First-principles data

compound & symmetry & case & theory & remark & computed energy band gap [eV] & observed \\
\hline
BaC₂O₆Pb & P1̄ & - & r2SCAN+rVV10 & - & 4.37 & - \\
C₄IrSc₃ & C2/m & - & DFT-r2SCAN & - & 0.00 & - \\
F₄MnPd & P2/c & - & r2SCAN+U & - & 1.25 & - \\
AgS₂Sm & R3̄m & - & DFT-HSE06 & 4f levels left out & 2.74 & - \\
LaOScSe₂ & Pnma & - & DFT-HSE06 & - & 1.83 & - \\
Li5Mg3MoO8F & R3 & - & DFT-HSE06 & - & 3.92 & - \\
Se₄Tl₂Zn & Fd3̄m & - & HSE06+D3 & - & 0.00 & - \\
nickel orthoborate kotoite & - & - & r2SCAN+U & - & 3.68 & - \\
F₃K₂NSr₂ & R3̄m & start: HSE06 & GW (G0W0 from HSE06) & - & 3.44 & - \\
Ni2SiP3 & Pm & - & DFT-r2SCAN & - & 0.00 & - \\
AlLiS₄Zn₂ & Pmn2₁ & - & DFT-r2SCAN & - & 3.57 & - \\
potassium aluminum tungstate & P3̄m1 & - & DFT-HSE06 & - & 6.30 & - \\
Li₂S₄SiSr & I4̄2m & - & DD-r2SCANH with spin-orbit coupling & - & 4.58 & band gap = 3.94 eV (powder, 295 K, diffuse reflectance) \\
HfO₄Sr₂ & P2₁/c & - & DFT-HSE06 & - & 5.64 & - \\
Cl₂O₆Te₅Th₆ & I4mm & - & DFT-HSE06 & - & 0.75 & - \\
S₃Ta₂ & Pm & - & r2SCAN+rVV10 & - & 0.00 & - \\
Tl-1201 (TlSr2CuO5) & P4/mmm & - & DFT-r2SCAN & - & 0.00 & - \\
rock-salt potassium bromide & Fm3̄m & - & r2SCAN0 & - & 6.65 & band gap = 7.5 eV (NaCl structure, approximate value) \\
Ge₂InY₂ & P4/mbm & - & DFT-r2SCAN & - & 0.00 & - \\
Zr3Cd & P4/mmm & - & DFT-r2SCAN & - & 0.00 & - \\
lead fluoride & P4/nmm & - & DFT-HSE06 & - & 5.34 & PbF2 (cubic, Fm-3m): band gap = 5.0 eV \\
CdGa₄Sb₄Se & R3m & - & DFT-HSE06 & - & 0.80 & - \\
silver bismuth sulfide & R3̄m & - & DD-r2SCANH with spin-orbit coupling & - & 0.67 & AgBiS2 (alloy, Fm-3m): band gap = 0.79 eV (photothermal deflection spectroscopy) \\
S₈Ta & P1 & - & DFT-HSE06 & - & 1.23 & - \\